First-principles data

[PBEsol] Mo3Ge in No. 123: theoretical band gap = 0.00 eV; vs experimental value: Mo3Ge (Pm-3n): band gap 0 eV (a metal, no gap)
[r2SCAN] MgCuGa in No. 189: volume per atom = 15.9 Å^3/atom
[PBEsol] Sr2Ca2Bi2S in No. 139: wavenumber of the lowest-lying optical phonon at the Brillouin zone centre (negative if imaginary) = 49.06 1/cm
[MS1] Sn3GeO8 in Pmmm: volume per atom = 11.6 Å^3/atom
[PBEsol] half-Heusler TiPtGe in F-43m, +1.5% biaxial strain in the (110) plane: wavenumber of the lowest-lying optical phonon at the Brillouin zone centre (negative if imaginary) = 188.6 1/cm, mean electronic dielectric constant ε_∞ = 19.58, zero-frequency electronic refractive index (directional average) = 4.425
[r2SCAN] Zr6CuSn in No. 200: room-temperature resistivity = 47.5 μΩ cm
[optB88-vdW] Au5Cu in No. 164: volume per atom = 17.1 Å^3/atom
[r2SCAN] Zn4SSe2Te in No. 25: volume per atom = 23.3 Å^3/atom
[PBEsol+SOC] SmNi2P2 in No. 69, +3% biaxial strain in the (001) plane: net magnetization = 0.00 μB per atom
[PBEsol+D3] MgZn2S3 in No. 119, at 3 GPa: theoretical band gap = 2.64 eV
[r2SCAN] WRu in No. 65: λ_e-ph = 0.352, electronic MFP λ_e (T = 300 K) = 12.36 nm
[r2SCAN+SOC] Y6ZnHg3In2 in I4mm: volume per atom = 25.3 Å^3/atom
[LDA] LiTlS in No. 156, +1.12% shear strain between [0001] and [1-100]: theoretical direct gap E_g,dir = 1.742 eV
[SCAN] Nb2V3Fe in R-3m, -1.5% biaxial strain in the (0001) plane: near-Fermi-level density of states (DOS, window half-width ≈ 0.2 eV) = 0.883 states/eV per atom
[r2SCAN] CuAgO in No. 63: maximum phonon frequency at Γ (simulation cell) = 646.6 1/cm
[r2SCAN+rVV10] MoOBr2I2 in No. 12: ΔH_f = -1.00 eV atom⁻¹
[r2SCAN] CuAlSiO4 in No. 74: electron band mass = 0.39 m_e
[r2SCAN+D3(BJ)] Cu2Bi2O2SSe in No. 99, +2.4% uniaxial strain along [001], other dimensions held: elastic strain energy = 3.250 meV per atom, longitudinal stress in uniaxial tension (+) or compression (−) = 2.595 GPa
[r2SCAN+D3(BJ)] TaNbO2Br4I2 in No. 8, +0.8% uniaxial strain along [001]: wavenumber of the lowest-lying optical phonon at the Brillouin zone centre (negative if imaginary) = -122.0 1/cm
[r2SCAN] InGa2 in No. 227, on the lattice of MgGa2: mean distance to the closest neighbouring atom = 2.844 Å, average nearest-neighbor distance at the 16-coordinate In site = 3.188 Å
[r2SCAN] Pt3Al in I4/mcm: volume per atom = 14.8 Å^3/atom
[HSE03+SOC] Au2AgGa in No. 139: volume per atom = 17.1 Å^3/atom
[PET-MAD-S 1.6 (machine-learned potential)] MgZnS2 in I-42d: ΔH_f = -1.34 eV atom⁻¹
[PBEsol] InAl5N4As2 in No. 146, +2.4% biaxial strain in the (0001) plane, other dimensions held: elastic strain energy = 15.03 meV per atom, mean in-plane stress σ_∥ (positive = tensile) = 6.035 GPa
[PBEsol] Hf2GePtS8 in C2/m: wavenumber of the lowest-lying optical phonon at the Brillouin zone centre (negative if imaginary) = -89.78 1/cm
[PET-OMat-S (machine-learned potential)] BaSr2CaSeS3 in Pm: polycrystalline shear modulus in the Voigt-Reuss-Hill approximation = 28.95 GPa, Young's modulus E in the Hill approximation = 71.70 GPa, maximum phonon frequency at Γ (simulation cell) = 237.7 1/cm, mixing energy relative to BaSr2CaSe4 and BaSr2CaS4 in the P2/m structure = 11.38 meV per atom, Poisson's ratio from the Hill-averaged bulk and shear moduli = 0.238, polycrystalline longitudinal sound velocity = 4.737 km/s
[PBEsol] NbW3TiC5 in P3m1 (remark: without LO-TO splitting): highest phonon wavenumber at q = 0 (without LO–TO splitting) = 731 1/cm
[HSE06] PdNiSn4 in R-3m, on the lattice of CoNiSn4: near-Fermi-level density of states (DOS, window half-width ≈ 0.2 eV) = 0.280 states/eV per atom
[HSE06] Ba3SiSe5 in No. 140: theoretical direct gap E_g,dir = 2.477 eV, direction-averaged hole mass m_h (harmonic mean) = 0.532 m_e; vs experimental value: Ba3SiSe5 (orthorhombic, Pnma): band gap 2.58 eV
[r2SCAN+SOC] Ta4Ge3Sn in No. 160: ΔH_f = 0.23 eV atom⁻¹
[GW (G₀W₀@HSE06)] AgGa2PSe2 in I-4m2: theoretical band gap = 1.61 eV
[LC-ωPBE] InGaPBi in No. 9: volume per atom = 26.4 Å^3/atom